DFT results

We ran BEEF-vdW on NdSb2O4Cl in P4/mmm and found that its net moment is 0.38 μB per atom.
When Lu2O2Se in P-3m1, no. 164 is calculated with PBEsol, the density is 9.640 g/cm³, the mean distance to the nearest neighbour is 2.349 Å, the lattice constant a is 3.716 Å, the lattice constant c is 6.639 Å and the mean distance from the Lu site to its 4 nearest neighbours is 2.218 Å. In experiments on it, a = 3.741 Å (single crystal, 100 K, single-crystal X-ray diffraction).